{"compound": "Co2NiRuSi8", "space_group": "P4/mmm", "method": "PET-OMat-S (machine-learned potential)", "volume [Å³/atom]": 14}
{"compound": "Si2CGe", "space_group": "R3m", "method": "PBEsol+D3(BJ)", "density of states within about 0.4 eV of the Fermi level [states/eV per atom]": 0.116}
{"compound": "1H-CaAlSi", "space_group": "P-6m2", "system": "Sn substitutional on Si, 1 in every 8 substituted", "method": "r²SCAN", "substitution energy [eV]": 0.3}
{"compound": "wurtzite zinc monosulfide", "method": "GGA-PBE", "theoretical smallest direct gap [eV]": 2.083, "lab value": "band gap = 3.91 eV (2H, 2 K, gap at Gamma)"}
{"compound": "aluminium (Al)", "system": "slab cut parallel to the (10-10) plane, ca. 7 Å thick, outermost aluminum exchanged for nickel", "method": "RPBE", "remark": "doubtful", "density of states within about 0.2 eV of the Fermi level [states/eV per atom]": 0.383}
{"compound": "HfZr2SnO8", "space_group": "I-4", "method": "r²SCAN", "remark": "doubtful: it includes the strain energy of another functional's geometry", "energy of mixing from HfZrO4 and ZrSnO4 in the I41/a structure [meV/atom]": -1.001}
{"compound": "Sn2SiC", "space_group": "R3m", "system": "neutral Si vacancy, 28-atom cell", "method": "DFT-LDA", "density of states within about 0.4 eV of the Fermi level [states/eV per atom]": 0.172}
{"compound": "SrTa3C6", "space_group": "R3m", "method": "GGA-PBEsol", "remark": "doubtful: it includes the strain energy of another functional's geometry", "formation energy [eV/atom]": 0.2}
{"compound": "CaPd5", "space_group": "P6/mmm", "system": "Cd substituting for Ca, 1 in 6", "method": "r2SCAN+SOC", "remark": "doubtful: it includes the strain energy of another functional's geometry", "substitution energy [eV]": 2.3}
{"compound": "L12 Ni3Fe", "space_group": "Pm-3m", "system": "(111) surface, 6.1 Å film", "method": "DFT-LDA", "magnetic moment [μB/atom]": 1.2}
{"compound": "silicon monophosphide (SiP)", "space_group": "C2/m", "system": "isolated sheet, 2-layer-thick film", "method": "rVV10", "ionization potential [eV]": 5.5}
{"compound": "B1 indium mononitride", "method": "MACE-MPA-0 (machine-learned potential)", "volume [Å³/atom]": 13, "lab value": "InN (P63mc): volume = 15.39 Å³/atom (diffraction)"}